DFT results

* rhombohedral Rh₂Ba₃O₉ in R-3c, rhombohedral: r2SCAN largest atomic moment 1.03 μB, magnetisation 0.00 T, lead of parallel spins over the best other order -73 meV per magnetic atom
* γ-TiAl in P4/mmm: r2SCAN (remark: the magnetic order is undecided) largest atomic moment 0.40 μB, magnetisation 0.00 T, size of the spin polarisation at Fermi level 0.00 %, lead of parallel spins over the best other order -1 meV per magnetic atom
* cubic NiCo₂Si in F-43m, cubic: r2SCAN largest atomic moment 1.67 μB, magnetisation 0.97 T, size of the spin polarisation at Fermi level 26 %, lead of parallel spins over the best other order 47 meV per magnetic atom
* rhombohedral Cu₃₁NaO₄₈ in R3, rhombohedral: r²SCAN+U largest atomic moment 0.89 μB, magnetisation 0.00 T, size of the spin polarisation at Fermi level 93 %
* monoclinic Ti₅Mn₂Mg₃N₁₀ in Cm, monoclinic: r2SCAN largest atomic moment 3.57 μB, lead of parallel spins over the best other order -27.9 meV per magnetic atom
* cubic Pt₂₆Rh₆C in Pm-3m, cubic: r2SCAN largest atomic moment 0.68 μB, magnetisation 0.32 T, size of the spin polarisation at Fermi level 12 %, lead of parallel spins over the best other order 11 meV per magnetic atom
* orthorhombic Ca₃Ru₂O₇ (bilayer calcium ruthenate) in Cmc2₁, orthorhombic: r2SCAN (remark: the magnetic order is undecided) largest atomic moment 1.13 μB, magnetisation 0.32 T, size of the spin polarisation at Fermi level 100 %, lead of parallel spins over the best other order 0.0 meV per magnetic atom [lab value: ordered moment = 1.8 μB (orthorhombic double-layered perovskite, AF-b phase, single crystal, for Ru, 3.5 K, magnetic neutron diffraction)]
* tetragonal Os₅Gd₂NaSi₅ in P4/nmm, tetragonal: r2SCAN (remark: the magnetic order is undecided) largest atomic moment 7.11 μB, magnetisation 0.19 T, size of the spin polarisation at Fermi level 11 %, lead of parallel spins over the best other order -1 meV per magnetic atom